Relaxed structures from a DFT study of Rh on Si's site in Si2CN4 (Aea2)

They can include metastable forms and reference structures, such as a clean host or a free molecule. Learned potentials proposed many of the starting structures, and made any amorphous part.

A periodic cell (12 C, 48 N, 1 Rh and 23 Si atoms, charge -2, net moment 3 μB), relaxed in DD-RSH-CAM with forces of up to 0.10 eV/Å left:
84
Lattice="10.9346 0 0 5.4673 -6.963 -7.2743 5.4673 6.963 -7.2743" pbc="T T T"
C 16.399 0.037 -14.357
C 21.485 -0.281 -14.157
N 19.394 -1.162 -11.941
N 13.902 -1.115 -11.903
C 19.145 0.005 -11.923
C 13.654 0.053 -11.846
N 18.869 1.161 -11.843
N 13.409 1.213 -11.736
Si 7.711 -4.158 -9.742
Si 13.187 -4.109 -9.679
Si 15.931 -2.867 -9.699
Si 10.43 -2.804 -9.698
Si 16.942 2.78 -9.691
Si 11.47 2.867 -9.7
Si 14.245 4.165 -9.654
Si 8.705 4.123 -9.645
N 16.265 -1.208 -9.467
N 10.737 -1.141 -9.526
C 10.944 0.034 -9.522
C 16.424 -0.034 -9.499
N 11.146 1.21 -9.48
N 16.579 1.151 -9.491
N 17.133 -3.862 -9.163
N 11.679 -3.719 -8.929
N 8.947 -3.226 -8.943
N 14.412 -3.19 -8.921
N 7.504 3.138 -8.905
N 12.968 3.254 -8.926
N 15.726 3.705 -8.911
N 10.229 3.773 -8.909
Si 11.509 -4.104 -7.257
Si 8.764 -2.88 -7.255
Si 14.183 -2.722 -7.255
N 13.501 -1.15 -7.275
Si 13.137 2.856 -7.264
Si 10.398 4.175 -7.255
Rh 5.792 -4.457 -7.193
C 13.49 0.033 -7.172
Si 7.708 2.756 -7.243
Si 15.946 4.036 -7.24
N 11.132 -5.752 -7.074
N 8.435 -1.206 -7.109
C 8.303 -0.03 -7.083
N 10.73 5.825 -7.056
N 8.192 1.162 -7.017
N 13.456 1.221 -7.042
N 5.558 5.551 -6.887
N 15.594 -6.149 -6.827
N 13.004 -3.758 -6.494
N 10.316 -3.137 -6.507
N 6.182 3.001 -6.499
N 11.643 3.255 -6.505
N 14.404 3.747 -6.528
N 8.887 3.795 -6.513
N 7.677 -3.817 -6.448
N 15.603 -2.799 -6.416
Si 14.26 4.154 -4.875
Si 7.684 -4.086 -4.829
Si 13.153 -4.143 -4.829
Si 10.428 -2.79 -4.827
Si 4.891 -2.714 -4.788
Si 6.052 2.795 -4.808
Si 11.498 2.865 -4.831
Si 8.748 4.205 -4.848
N 11.147 1.21 -4.657
N 10.772 -1.143 -4.589
C 10.96 0.035 -4.64
N 5.771 1.177 -4.463
C 5.46 0.03 -4.387
N 5.156 -1.112 -4.243
N 13.048 3.197 -4.153
N 6.167 -3.675 -4.075
N 11.647 -3.748 -4.07
N 7.541 3.25 -4.071
N 4.818 3.765 -4.095
N 10.251 3.818 -4.124
N 3.422 -3.23 -4.016
N 8.936 -3.163 -4.039
N 2.685 1.153 -2.309
C 2.756 -0.031 -2.23
C 8.269 0.028 -2.19
N 8.026 1.192 -2.24
N 2.829 -1.221 -2.116
N 8.501 -1.143 -2.117

A periodic cell (12 C, 48 N and 24 Si atoms), relaxed in DD-RSH-CAM with forces of up to 0.17 eV/Å left:
84
Lattice="10.9346 0 0 5.4673 -6.963 -7.2743 5.4673 6.963 -7.2743" pbc="T T T"
C 10.939 -0.008 -14.338
C 16.404 -0.005 -14.331
N 13.854 -1.186 -11.89
N 19.321 -1.171 -11.874
C 13.665 -0.01 -11.908
C 19.138 0.006 -11.91
N 13.474 1.167 -11.887
N 18.954 1.184 -11.904
Si 13.138 -4.15 -9.677
Si 7.668 -4.148 -9.68
Si 10.405 -2.814 -9.675
Si 15.872 -2.821 -9.679
Si 11.464 2.819 -9.68
Si 16.934 2.815 -9.682
Si 8.73 4.143 -9.677
Si 14.198 4.141 -9.68
N 10.739 -1.173 -9.453
N 16.211 -1.179 -9.467
C 10.936 0.003 -9.476
C 16.404 -0.003 -9.493
N 11.132 1.178 -9.456
N 16.598 1.173 -9.478
N 11.634 -3.762 -8.922
N 17.099 -3.766 -8.921
N 8.9 -3.208 -8.924
N 14.367 -3.203 -8.922
N 7.501 3.197 -8.92
N 12.965 3.208 -8.919
N 10.234 3.761 -8.921
N 15.702 3.754 -8.92
Si 5.99 -4.153 -7.256
Si 11.468 -4.149 -7.257
Si 8.727 -2.831 -7.256
Si 14.197 -2.812 -7.257
Si 7.669 2.805 -7.253
Si 13.143 2.822 -7.254
Si 10.401 4.141 -7.253
Si 15.878 4.141 -7.253
C 8.195 -0.015 -7.056
C 13.678 0.006 -7.06
N 5.629 -5.79 -7.042
N 11.158 -5.797 -7.039
N 8.388 -1.191 -7.029
N 13.865 -1.171 -7.039
N 8.001 1.161 -7.043
N 13.493 1.183 -7.04
N 5.312 5.773 -7.044
N 10.716 5.787 -7.033
N 7.495 -3.774 -6.498
N 12.968 -3.753 -6.495
N 10.231 -3.218 -6.499
N 15.698 -3.204 -6.498
N 6.163 3.184 -6.493
N 11.639 3.204 -6.495
N 8.9 3.747 -6.495
N 14.37 3.771 -6.496
Si 7.671 -4.155 -4.83
Si 13.142 -4.138 -4.829
Si 4.94 -2.818 -4.832
Si 10.401 -2.822 -4.836
Si 5.994 2.815 -4.821
Si 11.469 2.815 -4.828
Si 8.73 4.136 -4.83
Si 14.199 4.153 -4.828
N 5.296 -1.177 -4.641
N 10.729 -1.176 -4.634
C 5.468 0.002 -4.628
C 10.937 -0.003 -4.641
N 5.639 1.182 -4.572
N 11.145 1.171 -4.61
N 6.168 -3.764 -4.075
N 11.637 -3.754 -4.072
N 3.437 -3.196 -4.071
N 8.903 -3.213 -4.071
N 7.502 3.196 -4.07
N 12.974 3.202 -4.073
N 4.768 3.769 -4.069
N 10.234 3.753 -4.07
N 2.915 -1.18 -2.19
N 8.402 -1.178 -2.198
C 2.731 -0.003 -2.21
C 8.209 -0.001 -2.209
N 2.548 1.175 -2.191
N 8.018 1.175 -2.18

A periodic cell (12 C, 48 N, 1 Rh and 23 Si atoms, charge +3, net moment 4 μB), relaxed in HSE06:
84
Lattice="10.9346 0 0 5.4673 -6.963 -7.2743 5.4673 6.963 -7.2743" pbc="T T T"
C 16.374 -0.008 -14.305
N 13.83 -1.233 -11.891
C 13.659 -0.051 -11.887
C 19.16 0.046 -11.915
N 19.039 1.24 -11.942
N 19.293 -1.145 -11.845
N 13.47 1.137 -11.85
Si 7.755 -4.139 -9.808
Si 13.159 -4.175 -9.702
Si 10.454 -2.785 -9.713
Si 15.86 -2.769 -9.712
Si 11.473 2.811 -9.663
Si 16.934 2.797 -9.718
Si 8.713 4.109 -9.657
Si 14.206 4.161 -9.702
N 16.601 1.159 -9.473
N 10.759 -1.172 -9.363
C 10.933 0.014 -9.405
C 16.468 -0.024 -9.428
N 11.106 1.199 -9.385
N 16.335 -1.219 -9.323
N 17.156 -3.771 -9.064
N 11.648 -3.782 -8.958
N 8.934 -3.235 -8.986
N 14.352 -3.136 -8.96
N 10.244 3.81 -8.955
N 15.722 3.755 -8.957
N 7.498 3.168 -8.926
N 12.981 3.218 -8.947
Rh 6.273 -5.264 -7.807
Si 13.979 -2.683 -7.368
Si 11.442 -4.175 -7.294
Si 8.745 -2.847 -7.32
Si 7.686 2.733 -7.264
Si 13.152 2.899 -7.274
Si 15.901 4.025 -7.291
Si 10.398 4.145 -7.265
C 5.916 6.798 -7.153
C 8.093 -0.11 -7.056
N 8.013 1.081 -7.063
N 5.509 5.719 -7.08
N 11.119 -5.791 -7.019
N 8.155 -1.317 -7.004
N 13.899 -1.092 -6.986
C 13.73 0.104 -7.026
N 13.589 1.281 -7.001
N 10.676 5.781 -6.997
N 16.002 -4.308 -6.751
N 7.635 -3.986 -6.549
N 12.929 -3.715 -6.528
N 10.226 -3.2 -6.543
N 6.169 3.103 -6.514
N 11.64 3.209 -6.529
N 8.9 3.703 -6.523
N 14.384 3.877 -6.548
N 15.507 -3.29 -6.396
Si 13.111 -4.115 -4.855
Si 10.385 -2.811 -4.864
Si 11.495 2.809 -4.867
Si 8.75 4.097 -4.857
Si 14.242 4.213 -4.868
Si 7.68 -4.199 -4.794
Si 6.013 2.822 -4.824
N 5.354 -1.171 -4.727
N 10.739 -1.177 -4.654
Si 4.936 -2.758 -4.65
C 5.468 0.027 -4.634
C 10.936 0.005 -4.645
N 11.142 1.187 -4.575
N 5.576 1.206 -4.517
N 13.068 3.135 -4.182
N 6.151 -3.794 -4.086
N 11.609 -3.772 -4.104
N 8.88 -3.187 -4.1
N 3.385 -3.131 -4.065
N 7.54 3.133 -4.1
N 10.276 3.78 -4.095
N 4.824 3.85 -4.12
N 2.888 -1.152 -2.179
N 8.435 -1.17 -2.157
C 8.274 0.015 -2.157
C 2.593 -0.02 -2.097
N 8.139 1.207 -2.092
N 2.228 1.163 -1.937

A periodic cell (12 C, 48 N, 1 Rh and 23 Si atoms, charge +1), relaxed in HSE06 with forces of up to 0.25 eV/Å left:
84
Lattice="10.9346 0 0 5.4673 -6.963 -7.2743 5.4673 6.963 -7.2743" pbc="T T T"
C 10.758 -0.137 -14.274
C 16.41 0.003 -14.319
N 13.826 -1.197 -11.869
N 19.31 -1.179 -11.897
C 13.665 -0.011 -11.884
C 19.142 0.01 -11.897
N 13.49 1.175 -11.854
N 18.979 1.196 -11.853
Si 7.728 -4.151 -9.71
Si 13.157 -4.171 -9.702
Si 10.449 -2.802 -9.713
Si 15.85 -2.769 -9.725
Si 11.477 2.82 -9.694
Si 16.974 2.818 -9.716
Si 14.222 4.137 -9.695
Si 8.746 4.155 -9.695
C 10.953 0.01 -9.463
C 16.409 0.018 -9.472
N 16.662 1.184 -9.456
N 10.794 -1.178 -9.438
N 16.15 -1.151 -9.433
N 11.111 1.197 -9.435
N 11.655 -3.775 -8.951
N 17.149 -3.672 -8.996
N 8.941 -3.201 -8.968
N 12.988 3.194 -8.951
N 15.726 3.725 -8.952
N 10.263 3.801 -8.954
N 14.385 -3.213 -8.942
N 7.533 3.195 -8.945
Rh 5.88 -4.308 -7.269
Si 11.485 -4.154 -7.279
Si 8.767 -2.82 -7.305
Si 14.152 -2.776 -7.3
Si 7.706 2.788 -7.284
Si 13.132 2.832 -7.278
Si 15.884 4 -7.281
Si 10.417 4.154 -7.274
N 13.755 -1.174 -7.056
C 8.227 -0.023 -7.079
C 13.632 0.019 -7.065
N 8.112 1.168 -7.061
N 11.115 -5.775 -7.021
N 8.343 -1.216 -7.047
N 13.503 1.206 -7.025
N 5.391 5.653 -7.014
N 10.766 5.781 -7.017
N 15.995 -5.893 -6.892
N 7.578 -3.827 -6.529
N 13 -3.783 -6.526
N 10.264 -3.183 -6.53
N 15.705 -3.02 -6.507
N 6.181 3.094 -6.525
N 11.635 3.192 -6.517
N 8.902 3.775 -6.535
N 14.372 3.765 -6.519
Si 13.159 -4.137 -4.851
Si 10.419 -2.809 -4.857
Si 8.743 4.144 -4.866
Si 7.692 -4.155 -4.827
Si 4.968 -2.769 -4.79
Si 6.027 2.814 -4.833
Si 11.479 2.82 -4.845
Si 14.223 4.156 -4.847
N 10.767 -1.177 -4.611
C 10.939 0.009 -4.62
N 11.111 1.196 -4.575
N 5.344 -1.167 -4.493
C 5.485 0.022 -4.533
N 5.621 1.209 -4.51
N 6.169 -3.784 -4.104
N 11.646 -3.766 -4.107
N 3.441 -3.162 -4.099
N 8.909 -3.183 -4.097
N 7.544 3.172 -4.098
N 13.009 3.167 -4.103
N 4.815 3.813 -4.117
N 10.261 3.803 -4.112
N 2.912 -1.168 -2.178
C 8.242 -0.015 -2.186
N 8.044 1.165 -2.187
N 8.452 -1.194 -2.127
C 2.688 0.004 -2.145
N 2.435 1.179 -2.045

A periodic cell (12 C, 48 N, 1 Rh and 23 Si atoms, net moment 1 μB), relaxed in HSE06 with forces of up to 0.13 eV/Å left:
84
Lattice="10.9346 0 0 5.4673 -6.963 -7.2743 5.4673 6.963 -7.2743" pbc="T T T"
C 16.393 0.015 -14.33
C 10.818 -0.157 -13.949
N 13.777 -1.192 -11.89
N 19.31 -1.188 -11.916
C 13.662 0.001 -11.87
C 19.125 -0.001 -11.908
N 18.931 1.18 -11.851
N 13.544 1.193 -11.796
Si 13.16 -4.159 -9.717
Si 7.692 -4.109 -9.722
Si 10.448 -2.803 -9.733
Si 15.857 -2.752 -9.732
Si 11.472 2.833 -9.708
Si 16.965 2.843 -9.725
Si 14.214 4.14 -9.703
Si 8.748 4.181 -9.712
N 10.8 -1.171 -9.479
N 16.065 -1.101 -9.49
C 10.943 0.02 -9.489
C 16.368 0.055 -9.492
N 11.084 1.209 -9.443
N 16.661 1.214 -9.444
N 11.655 -3.771 -8.969
N 17.155 -3.602 -9.03
N 8.947 -3.192 -8.986
N 14.384 -3.213 -8.958
N 7.527 3.23 -8.958
N 12.986 3.184 -8.956
N 10.26 3.816 -8.962
N 15.725 3.761 -8.96
Rh 5.931 -4.435 -7.301
Si 11.477 -4.136 -7.294
Si 8.752 -2.826 -7.317
Si 14.199 -2.818 -7.295
Si 7.701 2.799 -7.301
Si 13.129 2.808 -7.285
Si 15.889 4.047 -7.28
Si 10.407 4.162 -7.283
N 8.356 -1.204 -7.071
N 13.777 -1.203 -7.052
C 8.239 -0.012 -7.106
C 13.625 -0.015 -7.072
N 8.128 1.181 -7.091
N 11.089 -5.761 -7.044
N 13.459 1.171 -7.044
N 5.389 5.649 -6.974
N 10.759 5.792 -7.016
N 7.612 -3.848 -6.534
N 12.993 -3.8 -6.541
N 10.265 -3.159 -6.543
N 15.713 -3.098 -6.525
N 6.173 3.077 -6.546
N 11.627 3.198 -6.533
N 14.371 3.74 -6.538
N 8.891 3.791 -6.543
N 5.291 -5.958 -6.331
Si 13.156 -4.142 -4.862
Si 10.415 -2.794 -4.867
Si 6.019 2.791 -4.857
Si 11.474 2.841 -4.854
Si 14.225 4.143 -4.873
Si 8.73 4.155 -4.872
Si 7.694 -4.151 -4.843
Si 4.963 -2.812 -4.847
N 10.771 -1.159 -4.614
C 5.472 -0.001 -4.561
C 10.928 0.029 -4.626
N 11.082 1.218 -4.584
N 5.31 -1.186 -4.542
N 5.628 1.187 -4.516
N 6.183 -3.766 -4.102
N 11.645 -3.747 -4.119
N 3.44 -3.177 -4.104
N 8.91 -3.166 -4.105
N 7.535 3.163 -4.118
N 13.018 3.157 -4.133
N 4.815 3.797 -4.134
N 10.255 3.831 -4.133
N 2.908 -1.136 -2.209
C 2.662 0.033 -2.155
C 8.222 -0.01 -2.188
N 8.046 1.175 -2.176
N 8.405 -1.193 -2.144
N 2.393 1.205 -2.04

A periodic cell (12 C, 48 N, 1 Rh and 23 Si atoms, charge -1), relaxed in HSE06 with forces of up to 0.16 eV/Å left:
84
Lattice="10.9346 0 0 5.4673 -6.963 -7.2743 5.4673 6.963 -7.2743" pbc="T T T"
C 16.383 0.023 -14.332
C 10.928 -0.164 -13.752
N 11.051 0.932 -13.281
N 13.724 -1.192 -11.923
N 19.301 -1.203 -11.917
C 19.12 -0.014 -11.913
N 18.916 1.167 -11.861
C 13.67 0.005 -11.846
N 13.623 1.196 -11.714
Si 13.161 -4.153 -9.717
Si 7.636 -4.074 -9.712
Si 10.439 -2.815 -9.733
Si 15.859 -2.709 -9.735
Si 11.473 2.834 -9.704
Si 16.963 2.883 -9.721
Si 14.211 4.139 -9.71
Si 8.75 4.206 -9.73
N 15.945 -1.023 -9.562
N 10.789 -1.172 -9.505
C 10.926 0.021 -9.496
C 16.312 0.112 -9.517
N 11.056 1.212 -9.427
N 16.664 1.256 -9.427
N 11.654 -3.77 -8.968
N 17.154 -3.499 -9.046
N 8.949 -3.22 -8.981
N 14.378 -3.199 -8.976
N 12.997 3.164 -8.955
N 7.532 3.26 -8.96
N 10.26 3.836 -8.967
N 15.725 3.803 -8.957
Rh 5.983 -4.576 -7.361
Si 11.482 -4.123 -7.289
Si 8.732 -2.851 -7.307
Si 14.25 -2.854 -7.293
Si 7.692 2.807 -7.308
Si 13.132 2.786 -7.284
Si 15.896 4.109 -7.27
Si 10.415 4.164 -7.284
N 11.072 -5.752 -7.06
N 8.349 -1.207 -7.103
C 8.227 -0.016 -7.136
C 13.651 -0.04 -7.059
N 8.117 1.18 -7.125
N 13.842 -1.221 -7.031
N 13.446 1.144 -7.04
N 5.344 5.692 -6.972
N 10.756 5.798 -7.008
N 8.897 3.785 -6.553
N 7.616 -3.875 -6.527
N 13.002 -3.802 -6.544
N 15.725 -3.23 -6.537
N 10.275 -3.138 -6.549
N 6.17 3.089 -6.549
N 11.627 3.193 -6.535
N 14.376 3.716 -6.544
Si 7.698 -4.176 -4.855
Si 13.16 -4.144 -4.863
Si 4.98 -2.868 -4.896
Si 10.412 -2.788 -4.87
Si 6.022 2.779 -4.865
Si 11.466 2.854 -4.85
Si 14.226 4.126 -4.885
Si 8.722 4.164 -4.884
N 5.314 -1.213 -4.631
N 10.761 -1.147 -4.617
C 5.477 -0.029 -4.625
C 10.903 0.044 -4.628
N 5.633 1.163 -4.558
N 11.039 1.235 -4.588
N 6.203 -3.765 -4.084
N 11.65 -3.732 -4.122
N 3.455 -3.184 -4.111
N 8.911 -3.166 -4.11
N 13.023 3.138 -4.145
N 7.543 3.15 -4.124
N 4.81 3.778 -4.134
N 10.252 3.865 -4.147
N 8.341 -1.2 -2.166
N 2.919 -1.096 -2.241
C 8.197 -0.012 -2.193
N 8.051 1.178 -2.167
C 2.613 0.06 -2.137
N 2.28 1.216 -1.984

A periodic cell (12 C, 48 N, 1 Rh and 23 Si atoms, charge -2, net moment 3 μB), relaxed in HSE06:
84
Lattice="10.9346 0 0 5.4673 -6.963 -7.2743 5.4673 6.963 -7.2743" pbc="T T T"
C 16.399 0.042 -14.338
C 21.488 -0.255 -14.141
N 19.36 -1.177 -11.909
N 13.87 -1.129 -11.875
C 19.132 0.001 -11.892
C 13.652 0.052 -11.82
N 18.876 1.169 -11.805
N 13.437 1.224 -11.7
Si 7.705 -4.169 -9.744
Si 13.185 -4.108 -9.694
Si 15.932 -2.87 -9.699
Si 10.426 -2.804 -9.71
Si 16.948 2.781 -9.703
Si 11.477 2.867 -9.714
Si 8.713 4.122 -9.661
Si 14.247 4.166 -9.671
N 10.757 -1.15 -9.511
C 10.94 0.036 -9.51
C 16.427 -0.035 -9.476
N 11.118 1.223 -9.463
N 16.558 1.161 -9.467
N 16.29 -1.22 -9.438
N 17.116 -3.898 -9.159
N 8.934 -3.211 -8.963
N 11.67 -3.733 -8.947
N 14.398 -3.167 -8.942
N 7.523 3.113 -8.926
N 12.983 3.233 -8.944
N 15.744 3.736 -8.932
N 10.245 3.792 -8.928
Si 11.511 -4.098 -7.268
Si 8.752 -2.889 -7.269
Si 14.194 -2.723 -7.268
N 13.474 -1.162 -7.254
Si 7.711 2.753 -7.254
Si 13.145 2.854 -7.274
Si 15.955 4.063 -7.253
Si 10.4 4.177 -7.266
Rh 5.772 -4.486 -7.194
C 13.494 0.029 -7.152
N 8.393 -1.223 -7.085
C 8.295 -0.035 -7.063
N 11.108 -5.736 -7.049
N 8.219 1.167 -6.994
N 13.492 1.225 -7.015
N 10.754 5.818 -7.034
N 5.586 5.58 -6.868
N 15.563 -6.123 -6.809
N 7.672 -3.867 -6.484
N 13.02 -3.777 -6.513
N 10.319 -3.113 -6.529
N 15.641 -2.773 -6.452
N 6.173 2.992 -6.522
N 11.639 3.239 -6.523
N 8.88 3.811 -6.53
N 14.401 3.779 -6.549
Si 8.753 4.205 -4.857
Si 14.259 4.152 -4.882
Si 7.68 -4.097 -4.85
Si 13.154 -4.145 -4.84
Si 10.423 -2.787 -4.842
Si 4.901 -2.715 -4.809
Si 6.052 2.797 -4.824
Si 11.499 2.865 -4.84
N 10.794 -1.153 -4.566
C 10.955 0.036 -4.624
N 11.114 1.223 -4.639
C 5.459 0.028 -4.37
N 5.74 1.191 -4.441
N 5.182 -1.127 -4.223
N 13.057 3.172 -4.165
N 11.636 -3.763 -4.092
N 6.163 -3.689 -4.096
N 8.922 -3.147 -4.065
N 7.552 3.23 -4.094
N 4.828 3.784 -4.114
N 10.266 3.842 -4.136
N 3.421 -3.216 -4.042
N 2.717 1.157 -2.295
C 2.761 -0.035 -2.218
C 8.263 0.026 -2.177
N 8.041 1.201 -2.226
N 2.808 -1.233 -2.1
N 8.474 -1.155 -2.095

A periodic cell (12 C, 48 N, 1 Rh and 23 Si atoms, charge +1), relaxed in DD-RSH-CAM with forces of up to 0.21 eV/Å left:
84
Lattice="10.9346 0 0 5.4673 -6.963 -7.2743 5.4673 6.963 -7.2743" pbc="T T T"
C 10.774 -0.138 -14.312
C 16.409 0.003 -14.338
N 13.843 -1.185 -11.898
N 19.343 -1.166 -11.923
C 13.663 -0.008 -11.907
C 19.15 0.012 -11.922
N 13.469 1.169 -11.883
N 18.964 1.188 -11.886
Si 13.155 -4.172 -9.69
Si 7.725 -4.146 -9.696
Si 10.447 -2.806 -9.699
Si 15.843 -2.767 -9.713
Si 11.475 2.817 -9.677
Si 16.974 2.812 -9.704
Si 14.22 4.135 -9.678
Si 8.746 4.159 -9.678
N 10.765 -1.171 -9.462
N 16.111 -1.139 -9.464
C 10.953 0.006 -9.481
C 16.411 0.015 -9.495
N 11.142 1.182 -9.457
N 16.706 1.166 -9.48
N 17.15 -3.654 -8.978
N 11.663 -3.759 -8.931
N 8.949 -3.218 -8.945
N 14.391 -3.233 -8.918
N 7.519 3.222 -8.923
N 12.975 3.214 -8.926
N 15.715 3.693 -8.93
N 10.249 3.774 -8.929
Rh 5.887 -4.291 -7.255
Si 11.479 -4.154 -7.267
Si 8.767 -2.816 -7.292
Si 14.148 -2.777 -7.285
Si 7.708 2.792 -7.27
Si 13.129 2.829 -7.261
Si 15.882 3.996 -7.267
Si 10.414 4.155 -7.258
N 8.373 -1.202 -7.07
N 13.787 -1.164 -7.078
C 8.23 -0.018 -7.099
C 13.631 0.018 -7.084
N 8.086 1.163 -7.085
N 11.138 -5.785 -7.045
N 13.472 1.194 -7.048
N 5.36 5.658 -7.046
N 10.742 5.792 -7.039
N 16.042 -5.893 -6.936
N 7.565 -3.795 -6.5
N 12.983 -3.761 -6.505
N 10.251 -3.204 -6.507
N 15.69 -3.048 -6.482
N 6.193 3.122 -6.503
N 11.642 3.214 -6.495
N 14.381 3.738 -6.498
N 8.91 3.759 -6.51
Si 7.691 -4.153 -4.807
Si 13.16 -4.136 -4.838
Si 4.964 -2.774 -4.773
Si 10.419 -2.81 -4.841
Si 6.024 2.811 -4.821
Si 11.478 2.819 -4.831
Si 8.739 4.145 -4.849
Si 14.223 4.157 -4.835
N 10.746 -1.168 -4.632
C 5.487 0.017 -4.562
C 10.941 0.008 -4.639
N 11.136 1.184 -4.599
N 5.324 -1.163 -4.531
N 5.647 1.193 -4.541
N 6.176 -3.767 -4.079
N 11.656 -3.747 -4.086
N 3.448 -3.181 -4.073
N 8.92 -3.203 -4.073
N 7.528 3.194 -4.077
N 12.998 3.194 -4.08
N 4.8 3.781 -4.093
N 10.247 3.779 -4.09
N 2.956 -1.149 -2.201
C 2.697 0.009 -2.165
C 8.243 -0.015 -2.203
N 8.018 1.154 -2.209
N 8.48 -1.183 -2.149
N 2.412 1.173 -2.07

A periodic cell (12 C, 48 N, 1 Rh and 23 Si atoms, net moment 1 μB), relaxed in DD-RSH-CAM with forces of up to 0.16 eV/Å left:
84
Lattice="10.9346 0 0 5.4673 -6.963 -7.2743 5.4673 6.963 -7.2743" pbc="T T T"
C 16.395 0.014 -14.349
C 10.813 -0.166 -13.985
N 13.811 -1.182 -11.92
N 19.345 -1.175 -11.944
C 13.666 0.001 -11.898
C 19.137 0.001 -11.935
N 18.919 1.172 -11.886
N 13.52 1.183 -11.831
Si 13.157 -4.16 -9.697
Si 7.694 -4.109 -9.712
Si 10.443 -2.805 -9.716
Si 15.86 -2.753 -9.716
Si 11.467 2.832 -9.698
Si 16.962 2.84 -9.71
Si 14.211 4.138 -9.687
Si 8.743 4.182 -9.696
N 10.772 -1.162 -9.503
N 16.055 -1.095 -9.516
C 10.943 0.017 -9.509
C 16.378 0.051 -9.514
N 11.113 1.196 -9.469
N 16.693 1.198 -9.471
N 17.166 -3.591 -9.011
N 8.95 -3.209 -8.961
N 11.66 -3.753 -8.945
N 14.396 -3.236 -8.937
N 7.514 3.248 -8.935
N 12.968 3.206 -8.938
N 15.71 3.732 -8.939
N 10.244 3.787 -8.942
Rh 5.933 -4.402 -7.287
Si 11.476 -4.137 -7.278
Si 8.75 -2.821 -7.299
Si 14.194 -2.813 -7.283
Si 7.699 2.804 -7.284
Si 13.126 2.809 -7.275
Si 15.89 4.038 -7.266
Si 10.405 4.162 -7.273
N 11.119 -5.773 -7.067
N 8.39 -1.188 -7.088
N 13.8 -1.188 -7.078
C 8.241 -0.006 -7.119
C 13.62 -0.011 -7.094
N 8.099 1.176 -7.108
N 13.429 1.163 -7.071
N 5.35 5.645 -7.001
N 10.733 5.802 -7.04
N 7.594 -3.814 -6.511
N 12.98 -3.77 -6.516
N 10.252 -3.184 -6.522
N 15.693 -3.117 -6.497
N 6.182 3.094 -6.517
N 11.634 3.22 -6.514
N 14.382 3.71 -6.516
N 8.9 3.776 -6.521
N 5.321 -5.974 -6.379
Si 10.411 -2.796 -4.853
Si 14.221 4.143 -4.864
Si 8.73 4.152 -4.857
Si 7.695 -4.149 -4.831
Si 13.152 -4.142 -4.845
Si 4.959 -2.808 -4.827
Si 6.019 2.794 -4.835
Si 11.471 2.839 -4.844
N 5.286 -1.175 -4.562
N 10.747 -1.152 -4.64
C 5.475 -0.001 -4.579
C 10.931 0.025 -4.648
N 11.114 1.203 -4.613
N 5.66 1.176 -4.54
N 6.193 -3.748 -4.084
N 11.648 -3.732 -4.098
N 3.446 -3.197 -4.079
N 8.915 -3.184 -4.082
N 7.523 3.189 -4.089
N 13.002 3.185 -4.113
N 4.799 3.778 -4.11
N 10.242 3.803 -4.106
N 8.437 -1.182 -2.171
N 2.936 -1.124 -2.226
C 2.672 0.035 -2.174
C 8.227 -0.01 -2.209
N 8.024 1.164 -2.201
N 2.385 1.197 -2.069

A periodic cell (12 C, 48 N, 1 Rh and 23 Si atoms, charge -1), relaxed in DD-RSH-CAM with forces of up to 0.16 eV/Å left:
84
Lattice="10.9346 0 0 5.4673 -6.963 -7.2743 5.4673 6.963 -7.2743" pbc="T T T"
C 16.389 0.022 -14.351
C 10.913 -0.181 -13.79
N 11.065 0.906 -13.339
N 13.763 -1.179 -11.946
N 19.334 -1.185 -11.948
C 13.674 0.01 -11.875
C 19.137 -0.006 -11.944
N 18.918 1.165 -11.9
N 13.598 1.193 -11.753
Si 13.161 -4.15 -9.703
Si 7.644 -4.072 -9.703
Si 10.434 -2.811 -9.721
Si 15.862 -2.725 -9.722
Si 11.468 2.835 -9.699
Si 16.959 2.867 -9.709
Si 14.207 4.135 -9.693
Si 8.746 4.206 -9.709
N 15.961 -1.034 -9.58
N 10.768 -1.161 -9.526
C 10.93 0.021 -9.515
C 16.336 0.092 -9.538
N 11.087 1.202 -9.454
N 16.703 1.225 -9.458
N 11.659 -3.751 -8.952
N 17.163 -3.505 -9.03
N 8.95 -3.221 -8.961
N 14.386 -3.216 -8.955
N 12.973 3.192 -8.935
N 7.516 3.275 -8.941
N 10.247 3.809 -8.948
N 15.709 3.76 -8.94
Rh 5.976 -4.541 -7.338
Si 11.478 -4.121 -7.281
Si 14.242 -2.851 -7.281
Si 8.73 -2.843 -7.292
Si 7.694 2.811 -7.294
Si 13.128 2.785 -7.274
Si 15.887 4.09 -7.259
Si 10.409 4.165 -7.275
N 11.108 -5.764 -7.081
N 8.394 -1.186 -7.108
N 13.85 -1.209 -7.064
C 8.239 -0.007 -7.14
C 13.633 -0.04 -7.088
N 13.403 1.131 -7.074
N 8.096 1.178 -7.133
N 5.286 5.679 -6.988
N 10.734 5.808 -7.034
N 7.594 -3.831 -6.505
N 12.982 -3.773 -6.522
N 10.26 -3.165 -6.529
N 15.701 -3.231 -6.507
N 6.178 3.102 -6.528
N 11.633 3.215 -6.517
N 14.38 3.685 -6.518
N 8.901 3.775 -6.53
Si 13.16 -4.14 -4.851
Si 4.972 -2.859 -4.876
Si 10.411 -2.792 -4.858
Si 14.221 4.128 -4.873
Si 8.72 4.164 -4.868
Si 7.697 -4.163 -4.846
Si 6.017 2.779 -4.85
Si 11.461 2.853 -4.84
N 5.294 -1.2 -4.628
N 10.749 -1.144 -4.637
C 5.481 -0.027 -4.623
C 10.917 0.036 -4.648
N 5.664 1.154 -4.564
N 11.082 1.217 -4.615
N 6.206 -3.75 -4.073
N 11.654 -3.723 -4.103
N 3.454 -3.195 -4.085
N 8.917 -3.178 -4.088
N 7.523 3.18 -4.101
N 13.004 3.171 -4.124
N 4.797 3.762 -4.114
N 10.237 3.837 -4.125
N 8.386 -1.187 -2.19
N 2.932 -1.089 -2.245
C 8.209 -0.01 -2.212
C 2.623 0.059 -2.153
N 8.032 1.17 -2.191
N 2.288 1.21 -2.012
